Crystal; Space group; System; Theory; Remark; Result; experimental value
anti-Ruddlesden–Popper Ba4As2O; -; -; MACE-MPA-0 (machine-learned potential); -; volume 33.7 Å³/atom; -
zirconium tetraiodide; #13; uniaxial [100] strain of -1.2%; PET-OMAD-S+D3(BJ) (machine-learned potential); -; "energy relative to the unstrained cell 0.423 meV/atom; uniaxial stress, positive in tension -0.323 GPa"; -
niobium phosphide; #109; under biaxial strain of -3% in the (110) plane; SevenNet-0 (machine-learned potential); -; lowest optical phonon at the zone centre (negative if imaginary) 134.2 cm⁻¹; -
CdMg3S4; #156; -; WC; -; theoretical band gap 2.16 eV; -
Ge3Si3N8; Pm; +1.5% biaxial strain in the (001) plane; PBEsol; doubtful; energy relative to the unstrained cell 6.177 meV/atom; -
Mn2Pt3Ni3; #99; uniaxial [100] strain of +3%; LDA; -; magnetic moment 1.05 μB/atom; -
CaLa2NbO6; #14; -; PBE; -; volume 14.5 Å³/atom; -
ScGe2SbSe5; #156; -2.25% (0001) biaxial strain, out-of-plane dimension fixed; rev-vdW-DF2; -; "mean distance to the nearest neighbour 2.712 Å; shortest distance from Sb to its first shell of neighbours 2.746 Å; longest distance from Sb to its first shell of neighbours 3.043 Å"; -
CsAuO; #63; -; PBEsol; -; volume 29.7 Å³/atom; CsAuO (I4/mmm): volume = 26.54 Å³/atom (diffraction)
BaMnPbBi; #44; uniaxial [001] strain of +2.4%; PBE; -; "longest distance from Ba to its first shell of neighbours 4.125 Å; mean transverse strain -0.788 %"; -
sillimanite (Al2SiO5); -; -; PBE; -; theoretical band gap 5.21 eV; band gap = 9.1 eV (single crystal, XPS valence edge plus core-level electron energy loss onset)
Mg2GeSiO6; R3; -3.6% biaxial strain in the (0001) plane, other dimensions held; HSE06@PBE; -; theoretical band gap 7.44 eV; -
SnSi4C5; #156; under biaxial strain of +1.5% in the (0001) plane; GLLB-SC; -; theoretical smallest direct gap 3.416 eV; -
HfZrS4; -; sheet; LAK; -; theoretical band gap 1.68 eV; -
Zr4SSe6Te; P3m1; +1% biaxial strain in the (0001) plane; rev-vdW-DF2; -; density of states within about 0.4 eV of the Fermi level 0.167 states/eV per atom; -
HgAsNI2; #38; -; LDA; -; theoretical smallest direct gap 1.460 eV; -
LiMg; #187; under biaxial strain of -0.75% in the (10-10) plane; CHGNet 0.3.0 (machine-learned potential); -; volume 21.0 Å³/atom; -
GaAlN2; #160; constrained to the InAlN2 lattice; PBE; -; "lowest optical phonon at the zone centre (negative if imaginary) 176.5 cm⁻¹; mean electronic relative permittivity 6.213; long-wavelength refractive index (mean over directions) 2.493"; Al0.5Ga0.5N (alloy, P63mc): electronic permittivity = 4.4 (film, in the basal plane, infrared ellipsometry)
Li5Cl4Br; I4/mmm; at 4 GPa; r2SCAN+rVV10; -; lowest optical phonon at the zone centre (negative if imaginary) 73.31 cm⁻¹; -
Mg2SSe; #115; under biaxial strain of +1.2% in the (001) plane; HSE06@PBE; -; theoretical band gap 3.67 eV; -
Ni4GeAs8; #88; -; PBE; -; volume 17.5 Å³/atom; -
Cd2TiSnO6; #146; -; GLLB-SC; -; electron effective mass 0.38 m_e; -
NbW3S8; #44; under biaxial strain of -1% in the (010) plane; rev-vdW-DF2; -; theoretical band gap 0.00 eV; -
WMoS4; -; nanosheet, -1% in-plane uniaxial strain perpendicular to the shortest lattice vector; MACE-MPA-0 (machine-learned potential); -; "energy relative to the unstrained cell 1.390 meV/atom; uniaxial stress, positive in tension -1.499 N/m"; -